Simulation summary

We ran PET-OMAD-S (machine-learned potential) on AlVO₄ (aluminum vanadate) in I4₁/a (remark: without LO-TO splitting) and found that its highest zone-center phonon is 846 cm⁻¹.
We ran GGA-PBE on Ni₂PtTeO₆ in R3 (-0.8% uniaxial strain along [11-20]) and found that its largest spin moment on one atom is 1.545 μB, its energy relative to the unstrained cell is 0.296 meV/atom and its uniaxial stress, positive in tension is -0.933 GPa.
We ran rev-vdW-DF2 on WSnS₂Se₂ in P2/m (at 1 GPa) and found that its volume is 21.9 Å³ per atom.
We ran SevenNet-0 (machine-learned potential) on 19H-silicon carbide in P3m1 (-0.5% biaxial strain in the (10-10) plane) and found that its volume is 10.4 Å³ per atom. When unstrained SiC (P3m1) is measured, the volume is 10.34 Å³/atom (diffraction).
We ran LDA on Co₃Pd₂ intermetallic in I4/mmm (spins ferromagnetic) and found that its magnetic moment is 1.19 μB per atom.
We ran MACE-MPA-0 (machine-learned potential) on the lutetium yttrium aluminum oxide LuYAl₂O₆ in P4/mmm and found that its elastic constant C44 is 142.3 GPa, its Poisson's ratio (Hill average) is 0.218, its longitudinal speed of sound in a polycrystal is 7.423 km/s, its transverse speed of sound in a polycrystal is 4.455 km/s and its elastic Debye temperature is 681.0 K.
We ran r²SCAN on Al₇P₄As₂Sb in Cm (remark: doubtful: it includes the strain energy of another functional's geometry) and found that its formation energy is -0.63 eV per atom.
We ran PET-OMat-S (machine-learned potential) on Ba2MnVO6 in Pmm2 (remark: without LO-TO splitting) and found that its highest zone-center phonon is 702 cm⁻¹.
We ran SevenNet-l3i5 (machine-learned potential) on cubic thorium dioxide (+1% biaxial strain in the (001) plane) and found that its volume is 15.0 Å³ per atom. Experiment gives unstrained ThO2 (Fm-3m) a volume of 14.57 Å³/atom (diffraction).
When a two-dimensional (2D) nanosheet of BiAgPCl (+1% biaxial strain in its plane) is calculated with HSEsol, the calculated smallest direct gap is 1.407 eV.
When the chromium bismuth molybdenum antimonide CrBiMoSb₃ in Pm (+2.4% uniaxial strain along [100]) is calculated with GGA-PBEsol, the longest distance from Mo to its first shell of neighbours is 2.811 Å and the mean transverse strain is -0.321 %.
We ran rev-vdW-DF2 on W₂GeSiO₈ in Pmmm and found that its density of states within about 0.4 eV of the Fermi level is 0.316 states/eV per atom.
When the potassium lanthanum iridium oxide KLaIrO₄ in I4mm (+1.5% biaxial strain in the (110) plane) is calculated with GGA-PBEsol, the strain normal to the (110) plane is -1.406 %.
We ran HSE06@PBE on Ge₃Si₃N₈ in Imm2 (-4.5% uniaxial strain along [100], other dimensions held) and found that its calculated band gap is 3.63 eV.
When SrCuGaP2 in I-4m2 (on the lattice of BaCuGaP2) is calculated with GGA-PBEsol, the mean distance to the nearest neighbour is 2.621 Å and the mean distance from the Sr site to its 8 nearest neighbours is 3.279 Å.
When TaMg intermetallic in Pm3̄m is calculated with GGA-PBEsol (remark: without LO-TO splitting), the highest zone-center phonon is 301 cm⁻¹.
When the iron scandium indium sulfide Fe₂ScIn₃S₈ in R3̄m (+1.5% biaxial strain in the (0001) plane) is calculated with GGA-PBE, the magnetic moment is 0.57 μB per atom.
We ran GGA-PBE on Fe3In in Pm-3m and found that its volume is 13.8 Å³ per atom.
When Y₂O₂Se (yttrium oxyselenide) in P3̄m1 (-1% uniaxial strain along [0001]) is calculated with HSE06@PBE, the calculated smallest direct gap is 3.429 eV.
We ran LDA on NbReS4 in P-6m2 (remark: doubtful: it includes the strain energy of another functional's geometry) and found that its formation energy is -1.03 eV per atom.
We ran PBE0 on Pb4S3Se in R-3m (-2.4% uniaxial strain along [0001], other dimensions held) and found that its calculated band gap is 1.23 eV.
We ran EAM (force field) on Co2CuAl2 in R-3m (remark: without LO-TO splitting) and found that its highest zone-center phonon is 304 cm⁻¹.
When Co4SiGe3 in Pm is calculated with GGA-PBEsol, the volume is 12.3 Å³ per atom.
When GeSi₅ in Pm (+2.4% shear strain between [010] and [001]) is calculated with GGA-PBE, the calculated smallest direct gap is 0.561 eV.